First-principles data

beta-lead difluoride; DFT-HSE06; computed minimum direct band gap: 5.86 eV; computed E_g (with SOC): 5.34 eV [observed: band gap 5.84 eV (298 K, reflectance), band gap 5.0 eV (cubic)]
Ca₂MnO₆V₃ (C2/m); DFT-r2SCAN; mean atomic volume: 11 A^3/atom
PtSe₅Y₂ (P2₁/m); r2SCAN+rVV10; ΔH_f: -1.5 eV per atom
IrO₇V₂ (C2/c); r2SCAN+rVV10; net magnetic moment μ: 0.0 μ_B/atom
tetrataenite (FeNi), (201) surface plane; DFT-r2SCAN; surface formation energy: 2.6 J/m^2
NiRh₂O₄ (nickel rhodite) (Imma); r2SCAN+U; shear modulus G: 51 GPa; Young modulus: 142 GPa
NiO₄Sr₂ (I4/mmm); r2SCAN+U; max. atomic moment: 0.85 Bohr magnetons; magnetization: 0.00 T; magnitude of the spin polarization at the Fermi level: 100 %; FM stabilisation energy against the most favourable competing order: 9.3 meV per magnetic atom
Al₄CoFe₃ (P4/mmm), double counting: fixed, bands: r2scan, kelvin: 600; r2SCAN+DMFT at 600 K with a fixed double counting, paramagnetic; energy gap from paramagnetic DMFT: 0.0 eV; largest long-lived local moment along one axis in paramagnetic DMFT: 1.09 Bohr magnetons; largest DMFT instantaneous local moment m_inst along the spin quantisation axis: 1.88 Bohr magnetons
FeNiTi₂ (Fm-3m); DFT-r2SCAN; ρ: 6.54 g cm⁻³; formation energy with respect to competing phases: 49 meV atom⁻¹; atomization energy per atom: 4.94 eV per atom; DOS at E_F: 1.13 per eV per atom
Mn2MoO5 (I41/amd); DFT-r2SCAN; incompressibility: 101 GPa
AuNi₂Pd₃ (Amm2); DFT-r2SCAN; computed energy gap: 0.0 eV
Ge₂N₃Y (P6₃22); DFT-r2SCAN; ρ: 5.43 g cm⁻³; atomization energy per atom: 5.07 eV per atom
Hf₂Mn₅Mo₃Zr₂ (P-6m2); DFT-r2SCAN; ρ: 8.96 g cm⁻³; formation energy with respect to competing phases: 15 meV atom⁻¹; atomization energy per atom: 4.92 eV per atom; DOS at E_F: 0.80 per eV per atom
Cu₄O₅W (C2/m); DFT-r2SCAN; mean atomic volume: 13 A^3/atom
Mn3RhN (Amm2); DFT-r2SCAN; mean atomic volume: 12 A^3/atom [observed: Mn3RhN (Pm-3m): volume 12.19 Å³/atom (diffraction)]
S₅Te₃ (P-1); r2SCAN+rVV10; net magnetic moment μ: 0.0 μ_B/atom
Ca₂LiMn₂P₃ (P6₃/mmc); DFT-r2SCAN; net magnetic moment μ: 0.0 μ_B/atom
BeP₂S₆ (I-42d); TASK; computed energy gap: 3.5 eV
Si₃Tc₂Zn (P4mm); DFT-r2SCAN; ρ: 7.35 g cm⁻³; formation energy with respect to competing phases: 25 meV atom⁻¹; atomization energy per atom: 5.12 eV per atom
HoTi3Sn (Pmma); DFT-r2SCAN (remark: 4f moments left out; the magnetic order is undecided); net magnetic moment μ: 0.1 μ_B/atom
Cu₃Y₂ (Cmce); DFT-r2SCAN; ρ: 6.48 g cm⁻³; formation energy with respect to competing phases: 51 meV atom⁻¹; atomization energy per atom: 4.18 eV per atom; DOS at E_F: 0.72 per eV per atom
(20-3)-oriented C₆H₂O₂N₄Se₉S₂ surface (C2); r2SCAN+rVV10 (remark: perhaps lowered by a distortion); surface formation energy: 0.2 J/m^2
Cd3Se2S (Cc); HSE06+D3; computed energy gap: 1.8 eV
CrGe₂Zr₂ (P4/mbm); DFT-r2SCAN (remark: the magnetic order is undecided); net magnetic moment μ: 0.0 μ_B/atom
Al₂BaGe (P4mm); DFT-r2SCAN; ΔH_f: -0.3 eV per atom
(110)-oriented LiMn₂Zn surface (F-43m); DFT-r2SCAN; E_vac − E_F: 4.0 eV
MgSc₃Si (P4/nmm); DFT-r2SCAN; ρ: 2.90 g cm⁻³; formation energy with respect to competing phases: 83 meV atom⁻¹; atomization energy per atom: 4.06 eV per atom; DOS at E_F: 0.79 per eV per atom
low-cristobalite aluminum orthophosphate; DFT-r2SCAN; shear modulus G: 31 GPa; Young modulus: 51 GPa [observed: AlPO4 (berlinite, P3121): shear modulus 33 GPa (298 K, isotropic average, constant electric field)]
As₂SeSn₄ (P-1); r2SCAN+rVV10; ρ: 6.69 g cm⁻³; formation energy with respect to competing phases: 59 meV atom⁻¹; atomization energy per atom: 3.38 eV per atom; DOS at E_F: 0.39 per eV per atom
trirutile nickel tantalate; r2SCAN+U; incompressibility: 210 GPa
CMoV (I4₁md); DFT-r2SCAN; net magnetic moment μ: 0.0 μ_B/atom
Ni₂O₆PbTi (R3); r2SCAN+U; ΔH_f: -1.8 eV per atom